{"compound": "triclinic C₂₆H₂₆S₂", "space_group": "P-1, No. 2", "system": "at 2 GPa", "method": "r2SCAN+D3(BJ)", "length of lattice vector a [Å]": 4.265, "unit-cell parameter b [Å]": 8.987, "cell length c [Å]": 11.72, "mass density [g/cm^3]": 1.539, "⟨dNN⟩ [Å]": 1.167, "shortest C–neighbor distance in the first coordination shell [Å]": 1.079, "experiment": "C26H26S2 (P-1): a = 4.584, b = 9.223, c = 12.488 Å (single crystal, 120 K, single-crystal X-ray diffraction, on the paper's own axes)"}
{"compound": "CuAl2-type In2Cu", "space_group": "I4/mcm", "method": "r2SCAN", "density of states within about 0.4 eV of the Fermi energy [states/eV per atom]": 0.353}
{"compound": "Co2LiSi", "space_group": "Fm-3m", "system": "on the lattice of Co2FeSi", "method": "LDA", "density of states within about 0.2 eV of the Fermi energy [states/eV per atom]": 0.658, "⟨vF⟩ [10⁵ m/s]": 3.507, "isotropic shear modulus μ (Hill approximation) [GPa]": 106.7, "E_VRH [GPa]": 257.1, "elastic modulus C11 [GPa]": 269.1, "elastic modulus C12 [GPa]": 83.35}
{"compound": "hexagonal BaAu₅", "space_group": "P6/mmm, No. 191", "method": "r2SCAN", "lowest q = 0 optical phonon frequency ν_opt (minus sign if imaginary) [cm-1]": 26.87}
{"compound": "rhombohedral In₄Al₂P₃Sb₂As", "space_group": "R3, No. 146", "system": "-1.5% biaxial strain in the (10-10) plane", "method": "PBEsol0", "calculated lowest direct band-gap energy E_dir [eV]": 1.082}
{"compound": "triclinic C₁₆H₂₂Br₆F₂N₂Si", "space_group": "P-1, No. 2", "method": "r2SCAN+D3(BJ)", "ΔEf [eV/atom]": -0.37}
{"compound": "tetragonal La₄SnSe₃", "space_group": "I4/mmm, No. 139", "system": "-0.75% uniaxial strain along [110]", "method": "r2SCAN", "length of lattice vector a [Å]": 6.233, "cell length c [Å]": 12.49, "mass density [g/cm^3]": 6.239, "⟨dNN⟩ [Å]": 3.102, "shortest La–neighbor distance in the first coordination shell [Å]": 3.077, "longest La bond length in the first coordination shell [Å]": 3.167}
{"compound": "rhombohedral NbMo", "space_group": "R-3m, No. 166", "method": "LDA", "ΔEf [eV/atom]": 0.27}
{"compound": "trigonal Al₃LuSc₂O₉", "space_group": "P3m1, No. 156", "method": "WC", "calculated band gap [eV]": 2.04}
{"compound": "monoclinic Mo₂Ru₇Co₃", "space_group": "Pm, No. 6", "system": "+6.75% shear strain between [100] and [010]", "method": "r2SCAN+rVV10", "density of states within about 0.4 eV of the Fermi energy [states/eV per atom]": 0.897, "spin polarisation near the Fermi level [%]": -9.18, "largest local magnetic moment (spin contribution) [μB]": 1.641}
{"compound": "IrPt2PdSi4", "space_group": "Pm", "system": "-2.4% uniaxial strain along [001], other dimensions held", "method": "r2SCAN+rVV10", "density of states within about 0.2 eV of the Fermi energy [states/eV per atom]": 0.210}
{"compound": "NbCo2Fe", "space_group": "P4/mmm", "method": "HSE06", "remark": "not the ground state", "net magnetic moment μ [μB per atom]": 1.65}
{"compound": "monoclinic Ni₃Pd₃InSn", "space_group": "Pm, No. 6", "system": "+1% biaxial strain in the (010) plane", "method": "MACE-MPA-0 (machine-learned potential)", "E(ε) − E(0) [meV/atom]": 1.867, "avg. in-plane stress (+ = tension) [GPa]": 1.957}
{"compound": "MnRu4Pb3", "space_group": "I4/mmm", "system": "+1.6% biaxial strain in the (001) plane", "method": "r2SCAN", "net magnetic moment μ [μB per atom]": 0.00}
{"compound": "monoclinic V₃Co₇", "space_group": "C2/m, No. 12", "system": "+0.5% biaxial strain in the (100) plane", "method": "r2SCAN", "length of lattice vector a [Å]": 12.71, "unit-cell parameter b [Å]": 3.515, "cell length c [Å]": 4.966, "mass density [g/cm^3]": 8.694, "⟨dNN⟩ [Å]": 2.421, "shortest V–neighbor distance in the first coordination shell [Å]": 2.387}
{"compound": "trigonal RuCo₆Ag₃", "space_group": "P3m1, No. 156", "system": "+3.6% uniaxial strain along [1-100]", "method": "LDA", "net magnetic moment μ [μB per atom]": 0.87}
{"compound": "Ba2SnBi2", "space_group": "Immm", "method": "OFR2", "density of states within about 0.2 eV of the Fermi energy [states/eV per atom]": 0.479}
{"compound": "InAl5As4Sb2", "space_group": "P3m1", "method": "HSE06", "calculated band gap [eV]": 0.27}
{"compound": "orthorhombic copper metasilicate", "space_group": "Pmma, No. 51", "system": "-2.4% biaxial strain in the (001) plane, other dimensions held", "method": "AM05+SOC", "remark": "not the ground state", "net magnetic moment μ [μB per atom]": 0.20}
{"compound": "tetragonal Hf₂Fe₂Ir₂AlGa", "space_group": "P-4m2, No. 115", "method": "r2SCAN", "photon energy at which the absorption coefficient reaches 10 μm⁻¹ [eV]": 0.989, "reflectance R at λ = 589 nm [%]": 51.28, "n(589 nm)": 4.365, "k (589 nm)": 2.656, "n(193 nm)": 1.935}
{"compound": "rhombohedral Cd₆S₅Te", "space_group": "R3, No. 146", "system": "+1% uniaxial strain along [1-100]", "method": "evGW0@r2SCAN", "calculated lowest direct band-gap energy E_dir [eV]": 1.992}
{"compound": "CoIn2", "space_group": "Fddd", "system": "at 10 GPa", "method": "PBEsol", "density of states within about 0.4 eV of the Fermi energy [states/eV per atom]": 0.864}
{"compound": "tetragonal BaFe₂Se₄", "space_group": "I4/m, No. 87", "system": "+1.5% biaxial strain in the (001) plane", "method": "PBEsol", "remark": "not the ground state", "V/N [Å³/atom]": 22.8}
{"compound": "trigonal Ge₂CuS₃", "space_group": "P-3m1, No. 164", "method": "PET-OMAD-S (machine-learned potential)", "lowest q = 0 optical phonon frequency ν_opt (minus sign if imaginary) [cm-1]": 71.93}
{"compound": "rhombohedral Co₅Pd₃", "space_group": "R3m, No. 160", "system": "no spin", "method": "LDA", "remark": "doubtful: it includes the strain energy of another functional's geometry", "E − E(FM start) [meV per Co atom]": 187.3}
{"compound": "tetragonal scandium antimonide", "space_group": "P4/mmm, No. 123", "method": "PET-OMat-S (machine-learned potential)", "lowest q = 0 optical phonon frequency ν_opt (minus sign if imaginary) [cm-1]": 96.42}
{"compound": "monoclinic MoReS₂Te₂", "space_group": "Cm, No. 8", "method": "r2SCAN+D3(BJ)", "V/N [Å³/atom]": 21.5}
{"compound": "Ni2CuSn", "space_group": "Fm-3m", "method": "SevenNet-0 (machine-learned potential)", "lowest q = 0 optical phonon frequency ν_opt (minus sign if imaginary) [cm-1]": 130.6}
{"compound": "Ge3Sb2Se2Te4", "space_group": "R3m", "method": "HSE06", "remark": "doubtful: it includes the strain energy of another functional's geometry", "ΔEf [eV/atom]": -0.08}
{"compound": "Ti2WCo6Ni3", "space_group": "R3m", "method": "EAM (force field)", "V/N [Å³/atom]": 12.4}
{"compound": "GaB2N2As", "space_group": "Fmm2", "method": "r2SCAN+rVV10", "mass density [g/cm^3]": 4.376, "⟨dNN⟩ [Å]": 1.623, "length of lattice vector a [Å]": 6.227, "unit-cell parameter b [Å]": 9.441, "cell length c [Å]": 5.016, "mean Ga-site bond distance (CN = 2) [Å]": 1.935}
{"compound": "trigonal ScGe₂SbTe₅", "space_group": "P3m1, No. 156", "system": "at 1 GPa", "method": "rev-vdW-DF2", "direction-averaged hole mass mh (harmonic mean) [m_e]": 0.095}